Computed values

Formula; Symmetry; Case; expt.; Functional; Remark; Result
HgCd3Te4; Amm2; -; Cd0.75Hg0.25Te (alloy, F-43m): optical gap = 1.03 eV (film, electrodeposited, annealed at 300 C, optical absorption); WC; doubtful: the gap is so narrow that the bands may be crossed or inverted; computed direct band gap 0.084 eV
delafossite CuScO2; R-3m; -; -; r²SCAN; doubtful; hole effective mass (harmonic mean over directions) 0.995 m_0
Li10SiP2Se12; P4_2mc; -1% uniaxial strain along [100]; -; HSE; -; conduction-band effective mass 0.46 m_0
Ru2Ge3; R-3c; +0.5% biaxial strain in the (10-10) plane; unstrained Ru2Ge3 (Pbcn): volume = 15.11 Å³/atom (diffraction); MACE-MPA-0 (machine-learned potential); -; cell volume per atom 17.0 Å3/atom
BaAs2O6; C2/c; +1.5% uniaxial strain along [001]; -; GGA-PBEsol; -; "elastic strain energy 1.146 meV per atom; σ_uniaxial (tensile > 0) 1.885 GPa"
Hf3SnPb2O9; P4/mmm; -; -; MACE-MPA-0 (machine-learned potential); -; frequency of the lowest Γ-point optical mode (negative values denote imaginary frequencies) -138.3 cm-1
SnGa3Ag2Zr2; Fmmm; -; -; HISS; -; N(E) within ~0.2 eV of E_F 0.281 states/eV per atom
In4NP2As; C2; -; -; optPBE-vdW; doubtful: it includes the strain energy of another functional's geometry; energy per atom referenced to the Pmm2-ordered phase with 29% unlike pairs -26.28 meV per atom
Mg6Te5Se; C2/m; -3.6% uniaxial strain along [010]; -; HSE; -; computed band gap 0.91 eV
Pt6CrHf; P4/mmm; -; -; GGA-PBEsol; -; "cell parameter a 3.926 Å; lattice parameter c 7.852 Å; density ρ 19.22 g/cm3; average nearest-neighbour interatomic distance 2.758 Å"
Ca6As3P; Cm; -; -; mTASK; -; computed direct band gap 2.711 eV
CdAl5Ag9; R3; -; -; r²SCAN; -; "density ρ 7.321 g/cm3; average nearest-neighbour interatomic distance 2.639 Å; cell parameter a 7.679 Å; lattice parameter c 16.23 Å; average distance from the Cd site to its 11 nearest neighbors 2.892 Å"
MnTaSe3; P21/m; -; -; r2SCAN+rVV10; doubtful: it relaxed to a cell whose proportions differ from the given one's by over 8%; magnetic moment per atom 0.00 μB/atom
GaAu3Mg4; R-3m; -; -; MS-PBEl; -; formation enthalpy -0.55 eV atom⁻¹
AlGaBAs2P; P2_1; -; -; HSE; -; total-energy difference E − E(ordered C2) -0.452 meV per atom
Ru4FeZr; F-43m; -; -; r²SCAN; -; "N(E) within ~0.2 eV of E_F 1.018 states/eV per atom; DOS spin polarization near E_F -2.95 %; maximum local spin moment 3.418 Bohr magnetons"
CaCrF6; R-3m; -; -; HSE; -; magnetic moment per atom 0.25 μB/atom
UAgSn; P63/mmc; -; -; PBEsol+SOC; -; computed band gap 0.00 eV
AsOF; P2_1; started as P1; -; DFT-LDA; doubtful: it includes the strain energy of another functional's geometry; formation enthalpy -1.76 eV atom⁻¹
LiBrF6; R-3m; -; -; GGA-PBEsol; without LO-TO splitting; highest optical phonon frequency at Γ 572 cm-1
Rb2InBr4Cl; I4mm; -; -; PET-OMat-S (machine-learned potential); -; cell volume per atom 40.2 Å3/atom
Xe; Fm-3m; -; -; GLLB-SC; doubtful: the result may owe much to the strain of another method's geometry; hole effective mass (harmonic mean over directions) 2.232 m_0
cubic antiperovskite Ca3GeO; -; -; -; MACE-MPA-0 (machine-learned potential); -; formation enthalpy -1.63 eV atom⁻¹
SiCoGe; Pnma; +2% uniaxial strain along [010]; -; GGA-PBEsol; -; computed band gap 0.00 eV